Formula  Space group  Case  Theory  Remark  Result  lab value
K2TaNbO6  Amm2  neutral O vacancy (site 3 of 5), 30-atom cell, from the pure elements  GGA-PBEsol  doubtful  E_form 5.76 eV  -
Au4N3Br2Cl  C2  -  PBE+D3(BJ)  doubtful: it includes the strain energy of another functional's geometry  alloy formation enthalpy from the C2 parent compounds Au4N3Cl3 and Au4N3Br3 6.862 meV per atom  -
InAlSb2  Cm  -  GGA-PBE  -  a-axis length 6.438 Å; b 5.751 Å; cell length c 6.404 Å; crystallographic density D_x 6.145 g/cc; average nearest-neighbour interatomic distance 2.860 Å; lattice angle β of the conventional cell 118.6 deg  -
Bi2SeTe2  R3m  atomically thin sheet, thickness of 3 layers  rev-vdW-DF2  -  calculated E_gap 0.24 eV  bulk Bi2SeTe2 (kawazulite, rhombohedral tetradymite-type, R-3m): band gap = 0.3 eV (single crystal, 295 K, infrared reflectance with Kramers-Kronig analysis)
Re3Co  P63/mmc  (10-10) surface, 4.6 Å film  GGA-PBEsol  doubtful: it includes the strain energy of another functional's geometry  surface energy σ 3.88 J m⁻²  -
ordered Hf0.5Ti0.5O2(100)  I-4m2  thickness t = 3.9 Å  HSE  -  E_vac − E_VBM 8.32 eV  -
Co2ZnSn  P4/mmm  -  MACE-MPA-0 (machine-learned potential)  -  G_VRH 60.88 GPa; VRH-averaged elastic modulus E 160.8 GPa; elastic constant C11 196.1 GPa; elastic constant C12 129.9 GPa; elastic constant C13 120.9 GPa; elastic constant C33 209.2 GPa  -
Rb2NiF6(110)  Fm-3m  thickness t = 8.9 Å  GGA-PBE  doubtful: it includes the strain energy of another functional's geometry  surface energy σ 0.20 J m⁻²  -
ordered Zr0.25Ti0.75CoSb  P-43m  -  PET-OMat-S (machine-learned potential)  -  G_VRH 74.46 GPa; VRH-averaged elastic modulus E 188.2 GPa; ω_max(Γ) of the simulation cell 277.9 cm-1; alloy formation enthalpy from the F-43m parent compounds TiCoSb and ZrCoSb 12.57 meV per atom; Poisson's ratio (Voigt–Reuss–Hill average) 0.264; isotropic aggregate V_P 5.542 km/s  -
L10 PdAu  -  -  GGA-PBE  -  volume 16.5 A^3/atom  -
face-centered cubic Zr(001)  -  thickness t = 6.7 Å  WC  doubtful: it includes the strain energy of another functional's geometry  surface energy σ 1.56 J m⁻²  Zr (α (hcp), P63/mmc): mean surface energy = 1.9 J/m²
FeNiB2(010)  Pmn2_1  thickness t = 5.2 Å  GGA-PBE  doubtful  surface energy σ 2.35 J m⁻²  -